compound & space group & system & functional & remark & result & lab value \\
\hline
Be2YN2Cl & P-6m2, hexagonal & - & DFT-PBE & - & lowest optical phonon at the zone centre (negative if imaginary) -34.20 cm⁻¹; mean electronic relative permittivity 6.235; long-wavelength refractive index (mean over directions) 2.497 & - \\
BaPbTi2O6 & Fm-3m, cubic & - & DFT-PBEsol & - & lattice constant a 7.900 Å; density 7.225 g/cm³; mean distance to the nearest neighbour 2.139 Å; shortest distance from O to its first shell of neighbours 1.975 Å; longest distance from O to its first shell of neighbours 1.975 Å & - \\
H4AsF & P6_3mc, hexagonal & - & DFT-PBE & - & static dielectric constant 2.3 & - \\
Pb5C3Ge2 & R3m & at 2.5 GPa & MACE-MPA-0 (machine-learned potential) & - & volume 22.4 Å³ per atom & - \\
Si3H & - & ultrathin sheet & DFT (LDA) & - & electron affinity 3.97 eV & - \\
cubic SrTiO3 & - & ε_[110] = -1%, uniaxial & HSEsol & - & theoretical band gap 3.24 eV & unstrained SrTiO3 (cubic perovskite, Pm-3m): band gap 3.3 eV (indirect, approximate) \\
CoAgAl2 & P4/mmm, tetragonal & -3.6% isotropic strain within the (001) plane & DFT-PBEsol & without LO-TO splitting & highest zone-center phonon 331 cm⁻¹ & - \\
AgCuIn4 & I422, tetragonal & ε_[001] = +1%, uniaxial & PET-MAD-S 1.6 (machine-learned potential) & - & volume 21.0 Å³ per atom & - \\
TiO2 & Pnma, orthorhombic & +3% isotropic strain within the (010) plane & DFT-PBEsol & - & volume 17.1 Å³ per atom & unstrained TiO2 (P42/mnm): volume 10.38 Å³/atom (diffraction) \\
FeCo2Mn & Pmmm & on the lattice of FeCo2Pt & DFT-PBEsol & - & density of states within about 0.2 eV of the Fermi level 1.591 states/eV per atom; mean Fermi velocity 2.055 10⁵ m/s; spin polarisation near the Fermi level -6.55 %; largest spin moment on one atom 2.774 μB & - \\
CuAu-I-type Ga2AsSb & - & - & DFT-PBEsol & doubtful & density 5.417 g/cm³ & - \\
NiBrI & - & sheet, on the lattice of NiClI & WC & - & lowest optical phonon at the zone centre (negative if imaginary) 91.87 cm⁻¹ & - \\